According to DFT (LDA), TaPd2 in Immm, #71 has a density of states within about 0.2 eV of the Fermi level of 0.570 states/eV per atom and a mean Fermi velocity of 5.474 10⁵ m/s.
At the DFT (LDA) level, half-Heusler MgCuSn shows a density of states within about 0.2 eV of the Fermi level of 0.332 states/eV per atom and a mean Fermi velocity of 10.13 10⁵ m/s.
At the DFT-r2SCAN level, LiCu2Zn in Fm-3m, #225 shows a density of states within about 0.2 eV of the Fermi level of 0.275 states/eV per atom and a mean Fermi velocity of 11.54 10⁵ m/s.
At the DFT-PBEsol level, hcp zirconium shows a density of states within about 0.2 eV of the Fermi level of 1.010 states/eV per atom, a mean Fermi velocity of 3.394 10⁵ m/s, a shear modulus (Hill average) of 32.05 GPa, a Young's modulus (Hill average) of 86.78 GPa, an elastic constant C11 of 145.6 GPa and an elastic constant C12 of 70.26 GPa. When it is measured, the shear modulus is 35 GPa (hcp), the Young's modulus is 94.5 GPa (hexagonal, 298 K), the C11 is 144 GPa (hexagonal, single crystal, 298 K) and the C12 is 72.8 GPa (single crystal, ultrasonic).
According to revPBE, Hf4CN3 in Pm-3m, #221 has a density of states within about 0.2 eV of the Fermi level of 0.268 states/eV per atom.
According to DFT-PBE, NbRuGa2 in I-4m2 has a density of states within about 0.2 eV of the Fermi level of 0.523 states/eV per atom and a mean Fermi velocity of 3.908 10⁵ m/s.
According to DFT-PBEsol, omega-phase titanium has a density of states within about 0.2 eV of the Fermi level of 0.962 states/eV per atom, a mean Fermi velocity of 2.347 10⁵ m/s, a Drude plasma energy (mean over directions) of 3.300 eV, a Drude plasma energy (in the basal plane) of 3.287 eV, a Drude plasma energy (along c) of 3.326 eV and a resistivity times mean free path, ρλ (mean over directions) of 13.42 10⁻¹⁶ Ω m². Experiment gives Ti (P63/mmc) a plasma energy of 2.52 eV (Drude fit by eye to infrared optical constants).
At the DFT (LDA) level, Mo2CAl in P-6m2 (on the lattice of Mo2CSi) shows a density of states within about 0.2 eV of the Fermi level of 0.525 states/eV per atom and a mean Fermi velocity of 3.888 10⁵ m/s.